First-principles data

At the PBEsol level, tetragonal Mg5CoNi2O8 (space group P4/mmm) (remark: not the ground state) shows a magnetic moment of 0.33 Bohr magnetons per atom.

According to HSE06, monoclinic NbMn2Te6 (space group C2/m) (+1.6% biaxial strain parallel to (010)) has a magnetic moment of 0.69 Bohr magnetons per atom.

According to GAM, CrHfCN (space group I-4m2) has a magnetic moment of 0.66 Bohr magnetons per atom.

According to AM05, trigonal WCrSi4C6 (space group P3m1) has a magnetic moment of 0.16 Bohr magnetons per atom.

At the HSE06 level, cubic InCr4NiSe8 (space group F-43m) (uniaxial strain ∥ [001]: +1.5%) (remark: doubtful) shows a magnetic moment of 0.78 Bohr magnetons per atom.

According to HISS, HgVS2 (space group Pmc21) (spins alternating (100) planes) has a magnetic moment of 0.00 Bohr magnetons per atom.

According to r²SCAN, rhombohedral V3Mn4Si (space group R-3m) (remark: doubtful) has a magnetic moment of 0.13 Bohr magnetons per atom.

At the HSE06 level, orthorhombic Ni3Fe (space group Pmmn) (-3% biaxial strain parallel to (001)) shows a magnetic moment of 1.35 Bohr magnetons per atom. Experimentally, unstrained Ni3Fe (Pm-3m) has a saturation moment per atom of 1.183 μB (magnetic induction).

According to r²SCAN, MnSe (space group P-3m1) (-2% biaxial strain in the (0001) plane) has a magnetic moment of 0.00 Bohr magnetons per atom.

At the PBEsol level, tetragonal URh2Si2 (space group I4/mmm) ((110) in-plane biaxial strain of +3.6%, no out-of-plane cell relaxation) shows a magnetic moment of 0.00 Bohr magnetons per atom.

At the PBEsol level, MnGe (space group P6/mmm) (spins alternating (0001) planes) shows a magnetic moment of 0.00 Bohr magnetons per atom. In the lab, MnGe (B20, P213) shows a saturation moment per atom of 0.95 μB (in a saturating field, 5 K, approximate; field-induced technical saturation above about 13 T, helimagnet, magnetization curves).

According to PBEsol, tetragonal distrontium iridium tetroxide (space group P4/mmm) (-3% biaxial strain parallel to (100)) has a magnetic moment of 0.00 Bohr magnetons per atom. Experimentally, unstrained Sr2IrO4 (I41/acd) has a saturation moment per atom of 0.0071 μB (polycrystal, 5 K, weak ferromagnet, value at 70 kOe, magnetometry).

According to PBEsol+SOC, cubic Fe6PtPd (space group Fm-3m) has a magnetic moment of 2.05 Bohr magnetons per atom.

According to rMS-RPBEl, hexagonal iron triiodide (space group P6_3/mcm) (with the lattice vectors of RuI3) has a magnetic moment of 1.19 Bohr magnetons per atom.

According to r²SCAN, Mn5Fe2Pd7 (space group P4/mmm) (on the lattice of Mn5Fe2Ni7) has a magnetic moment of 2.06 Bohr magnetons per atom.

At the LDA level, cubic Mn3Sn (space group Fm-3m) (remark: not the ground state) shows a magnetic moment of 2.54 Bohr magnetons per atom.

At the PBEsol level, trigonal CoNiIn2 (space group P3m1) shows a magnetic moment of 0.48 Bohr magnetons per atom.

According to TASK, rhombohedral NiCo2HfO6 (space group R3) (+2.4% biaxial strain parallel to (0001)) has a magnetic moment of 0.59 Bohr magnetons per atom.

At the r2SCAN+rVV10 level, hexagonal manganese disulphide (space group P6_3mc) ((0001) in-plane biaxial strain of -3.6%, no out-of-plane cell relaxation) shows a magnetic moment of 0.99 Bohr magnetons per atom.

At the MVS level, tetragonal DyNb2Al4 (space group I4/mmm) shows a magnetic moment of 0.71 Bohr magnetons per atom.

According to PBEsol, cubic TiFePb2O6 (space group Fm-3m) has a magnetic moment of 0.20 Bohr magnetons per atom.

At the r2SCAN+rVV10 level, tetragonal Ti2Ir2Co2MgGa (space group P-4m2) shows a magnetic moment of 0.13 Bohr magnetons per atom.

At the PBEsol level, tetragonal Nb3Ru4Ni (space group I4/mmm) shows a magnetic moment of 0.04 Bohr magnetons per atom.

According to LDA, tetragonal Fe2NiZnN (space group P4/mmm) has a magnetic moment of 0.59 Bohr magnetons per atom.